At the PBEsol level, tetragonal Ni4PtFeMn4 in P4mm (+1.6% equibiaxial strain in (001), other strain components zero) shows an electronic density of states near the Fermi level (within about 0.2 eV) of 0.862 states/eV per atom, a spin polarization ratio near the Fermi energy of -27.39 %, a largest single-site spin moment (m_max) of 3.485 Bohr magnetons, an elastic strain energy of 7.351 meV/atom and an average in-plane stress (tensile positive) of 5.877 GPa.
At the r2SCAN level, cubic CdLiRb2F6 in Fm-3m shows a mean atomic volume of 14.8 Å³ per atom.
According to PET-OMat-S (machine-learned potential), monoclinic V2ZrTe4 in C2/m (remark: not the ground state) has a minimum optical phonon frequency ω_min at the Γ point (imaginary modes negative) of 60.94 cm-1.
Measurements on unstrained C6H8N2O2 (P21/c) find a volume of 9.31 Å³/atom (293 K, diffraction). At the PET-OMAD-S+D3(BJ) (machine-learned potential) level, monoclinic C6H8N2O2 in P21/c (-2% (010) biaxial strain) shows a mean atomic volume of 8.0 Å³ per atom.
According to PBEsol, cubic Ga4ZnMnO8 in F-43m (+2% (111) biaxial strain) has a total magnetic moment per atom of 0.36 μB per atom.
According to HSE06, Sr2HgGe in Fm-3m has a calculated band gap E_g of 0.23 eV.
According to HSE06, trigonal AlTaHf5C3 in P3m1 (remark: doubtful: it includes the strain energy of another functional's geometry) has an E_form of -0.59 eV/atom.
In the lab, TiO2 (anatase, I41/amd) shows a smallest direct gap of 3.5 eV and a hole mass of 0.8 m_e (298 K). According to HSE06, baddeleyite-type TiO2 has a calculated direct band gap of 3.990 eV and a harmonic average of the effective mass of holes over crystal directions of 1.019 mₑ.
According to PBEsol, monoclinic ordered Cd0.75Zn0.25Te0.5Se0.5 in Pm (P1 ordered phase, 58% dissimilar pairs) has a mass per unit volume of 5.742 g/cm^3, an average nearest-neighbor distance ⟨d_NN⟩ of 2.574 angstrom, a lattice parameter a of 7.536 angstrom, a length of lattice vector b of 8.749 angstrom, a lattice parameter c of 7.579 angstrom and an angle between the a and c axes of the conventional cell of 109.3 deg.
At the HSE06 level, rhombohedral CdRh3La2 in R-3m (with the lattice vectors of La2Rh3Zn) shows an incompressibility of 142 GPa.
At the HSE06 level, orthorhombic FeLa in Cmcm (with the lattice vectors of LaPd) shows a calculated band gap E_g of 0.00 eV.
According to HSE06, hexagonal Ni7V in P-6m2 (remark: doubtful: a missing or small moment may come from starting with too little spin, or none; without LO-TO splitting) has a highest-frequency Γ mode without LO–TO splitting of 306 cm-1.